First-principles data

crystal & symmetry & system & experiment & theory & result \\
\hline
ScMn8Ge4 & #191 & - & - & r²SCAN & V/N 14.7 A^3/atom \\
iron difluoride & #60 & - & FeF2 (P42/mnm): volume = 12.17 Å³/atom (diffraction) & r2SCAN+U & V/N 12.2 A^3/atom \\
potassium ethanedioate & #55 & element: K & - & PBEsol, harmonic & lowest Γ-point optical phonon frequency (PBEsol, negative if imaginary) 43 cm-1; highest zone-centre vibrational frequency in PBEsol neglecting LO–TO splitting 1641 cm-1; lowest phonon frequency at cell-doubling q-points (PBEsol, negative if imaginary) 22 cm-1; most negative phonon frequency (PBEsol, 0 if no imaginary modes) 0 cm-1; maximum phonon frequency (PBEsol) 1702 cm-1; average phonon frequency (PBEsol) 490 cm-1 \\
Au2HgP2 & #63 & - & - & r2SCAN+rVV10 & mass density 10.57 g/cc; energy above the lowest-energy combination of other phases -72 meV atom⁻¹; energy of cohesion 3.26 eV per atom; D(E_F) 0.01 per eV per atom \\
ThMn2B2 & #139 & - & - & r²SCAN & V/N 13.7 A^3/atom \\
K4Ti3O8 & #166 & - & - & r²SCAN & formation enthalpy -2.76 eV per atom \\
Cs2HgF4 & #139 & - & - & G₀W₀@r2SCAN (with r2SCAN's spin-orbit coupling added) & calculated G0W0+SOC direct band gap 6.39 eV; calculated difference between the direct and fundamental band gaps (G0W0+SOC) 1.60 eV \\
Li5PO & #36 & - & - & r2SCAN+rVV10 & total magnetic moment per atom 0.00 μB per atom \\
tetragonal PbVO3 & - & - & - & r2SCAN+rVV10 & mass density 7.71 g/cc; energy above the lowest-energy combination of other phases 18 meV atom⁻¹; energy of cohesion 5.49 eV per atom \\
BeFeGaO4 & P21/m & - & - & r2SCAN+U & total magnetic moment per atom 0.00 μB per atom \\
CaEu4N3 & #160 & U: 5, valence: 2 & - & r2SCAN+U, with Eu²⁺ and U = 5 eV & top of the occupied 4f states (r2SCAN+U) -0.7 eV; bottom of the unoccupied 4f states (r2SCAN+U) 8.6 eV \\
Ir3Se2Br5 & P3 & - & - & r2SCAN+D4 & total magnetic moment per atom 0.00 μB per atom \\